formula; symmetry; system; functional; remark; net magnetization [μB per atom]; observed
CoPtAl2; P21; +0.75% uniaxial strain along [100]; hybrid DFT (HSE06); -; 0.29; -
DyNiSb; F-43m; -; DFT (PBEsol); -; 1.65; -
AgNi2VS4; P-42m; +1% biaxial strain in the (001) plane; hybrid DFT (HSE06); -; 0.25; -
ErV2; P6/mmm; -; HISS; -; 1.00; -
Li4NiN2; Immm; -; PBEsol+SOC; not the ground state; 0.26; -
Ag2CoSiTe4; I-42m; +2.4% biaxial strain in the (001) plane, other dimensions held; DFT (r2SCAN); -; 0.38; -
Mn2B2Al MAB phase; Cmmm; -; DFT (r2SCAN); -; 0.18; -
LaFeAl2O6; P4/mmm; -; DFT (PBEsol); not the ground state; 0.50; -
Ba2WCuO6; I4/mmm; -; DFT (LDA); doubtful: the run may have ended in a false, metastable or unconverged electronic or spin state; 0.00; -
Ir3Fe; Cmcm; -; hybrid DFT (HSE06); -; 0.00; -
Sr3Cr2O8; R-3m; +1.5% uniaxial strain along [0001], other dimensions held; DFT (PBEsol); -; 0.15; unstrained Sr3Cr2O8 (monoclinic, orbitally ordered, C2/c): saturation moment per atom = 0.1515 μB (single crystal, in a saturating field, 1.5 K, pulsed high-field magnetisation)
CuCoRhF6; P312; spins 120° spiral; DFT (PBEsol); -; 0.00; -
V2CoNiSi2; P-4m2; +0.5% biaxial strain in the (001) plane; optB88-vdW; doubtful; 0.11; -
RhNi6Au; P4/mmm; -; DFT (r2SCAN); -; 0.69; -
BiVF6; R-3; on the lattice of BiCrF6; DFT (r2SCAN); doubtful: it relaxed to a cell whose proportions differ from the given one's by over 8%; 0.25; -
FePt; R-3m; -; DFT (PBEsol); -; 1.55; FePt (P4/mmm): net moment = 1.7 μB/atom
CrAsSe; Pca2_1; spins parallel; hybrid DFT (HSE06); -; 1.00; -
Ni5FeCo4; P4/mmm; -; SOGGA; -; 1.27; -
Fe3As2O8; P-1; +2% biaxial strain in the (001) plane; DFT (r2SCAN); -; 0.92; -
Fe5Al3; Im-3m; +1% biaxial strain in the (001) plane; DFT (r2SCAN); -; 1.45; -
Sc2CrMnCSi2; Cm; Cm order with 100% unlike pairs; AM05; -; 0.07; -
PuTl3; Pm-3m; +3% biaxial strain in the (111) plane; DFT (r2SCAN); -; 0.00; -
ScFeGe; I4/mmm; spins ferromagnetic; DFT (LDA); -; 0.00; -
AuNiF6; P-3; -; DFT (PBEsol); -; 0.13; -